Calculated properties

crystal & symmetry & case & theory & remark & calculated bandgap [eV] & measured \\
\hline
CoPt$_3$(111) surface & No. 221 & 6.6 Å film & SCAN+rVV10 & - & 0.00 & - \\
Al$_2$Ga$_3$InN$_6$ & No. 146 & - & HSE06 hybrid DFT & - & 3.26 & - \\
Ba2NiP & R3m & (11-20) surface, 6.1 Å film & HSE06 hybrid DFT & - & 0.00 & - \\
B$_2$CCo$_2$Tm & No. 139 & - & HSE06 hybrid DFT & - & 0.00 & - \\
chalcopyrite AgAlS$_2$ & - & - & HSE06 hybrid DFT & - & 3.18 & band gap 3.13 eV (chalcopyrite) \\
Co$_5$Mn$_4$Pd & No. 123 & - & DFT (PBEsol) & - & 0.00 & - \\
OV(100) surface & No. 129 & 4.2 Å film & HISS & - & 0.00 & - \\
GeHfO$_4$ & No. 141 & - & HSE06 hybrid DFT & - & 6.35 & - \\
RhTa(001) surface & No. 10 & 11.3 Å film & TM & - & 0.00 & bulk RhTa (phase not stated): band gap 0 eV (a metal, no gap) \\
Sc$_6$SnZn$_5$ & - & (010) thin film, about 7 Å thick ({110} on the underlying cubic axes) & HISS+SOC & - & 0.00 & - \\
ordered Zn$_{0.5}$Hg$_{1.5}$V$_2$O$_7$ & No. 5 & - & WC & - & 1.79 & - \\
zircon-type AsO$_4$Yb & - & - & r2SCAN0 & 4f levels left out & 7.16 & - \\
Pt$_3$Ru(110) surface & No. 123 & 3.9 Å film & r2SCAN meta-GGA & - & 0.00 & - \\
ordered Rb$_{0.5}$K$_{1.5}$NaAs(11$\bar{2}$0) surface & No. 156 & 13.3 Å film & HISS & - & 0.56 & - \\
KNi2TeSe & Cmcm & - & HISS & - & 0.00 & - \\
Zr2Pd3NiAl2 & P3m1 & (11-20) surface, 4.2 Å film & HSE06 hybrid DFT & - & 0.00 & - \\
CdCl2-type Cl$_2$Co & No. 166 & 2D slab, 2 layers & HSE06 hybrid DFT & - & 4.11 & Cl2Co (R-3m): band gap 3.9 eV (film, 1 layer, scanning tunnelling spectroscopy at low temperature) \\
AgF$_3$K(100) surface & No. 62 & 9.2 Å film & DFT (PBEsol) & - & 0.00 & - \\
HfSe$_8$TaTi$_2$ & No. 12 & 2D slab, 1 layer & r2SCAN+D3(BJ) & - & 0.00 & - \\
CaLa$_5$ & No. 123 & - & DFT (PBEsol) & - & 0.00 & - \\
Ir$_2$Mg$_2$Sr(100) surface & No. 139 & 8.7 Å film & DFT (PBEsol) & - & 0.00 & - \\
AlGaNSb(010) surface & No. 9 & 11.2 Å film & optB88-vdW & - & 0.57 & - \\
HfO$_2$(100) surface & No. 137 & 5.3 Å film & PBE0@PBE & doubtful: the cell's symmetry or starting geometry may have kept it from a lower structure & 4.98 & bulk HfO2 (phase not stated): band gap 5.8 eV (approximate) \\
InNi$_3$(100) surface & No. 139 & 3.8 Å film & r2SCAN meta-GGA & - & 0.00 & bulk InNi3 (P63/mmc): band gap 0 eV (a metal, no gap) \\
Pd2Te2SeS & P3m1 & sheet, 1 layer & r2SCAN+D3(BJ) & - & 0.00 & - \\
Br$_6$KMgSb & No. 149 & - & SCAN & - & 3.20 & - \\
Cu$_4$FePt$_3$ & No. 2 & - & HSE06 hybrid DFT & - & 0.00 & - \\
Al2Se5 & C2/m & sheet, 4 layers & N12-SX & - & 2.27 & - \\
ordered PtSe$_{1.4}$Te$_{0.6}$ & No. 8 & 2D slab, 2 layers & mBEEF & - & 0.18 & - \\
Cs$_2$F$_6$Ti & No. 225 & - & HISS+SOC & - & 8.43 & - \\
BaPtSiSr & - & (11$\bar{2}$0) thin film, about 11 Å thick (on the ordered crystal's own axes), with K for the outermost Ba & HSE06 hybrid DFT & - & 0.00 & - \\
NiO$_4$Te(110) surface & No. 74 & 6.4 Å film & PBEsol+DMFT & not the ground state & 0.00 & - \\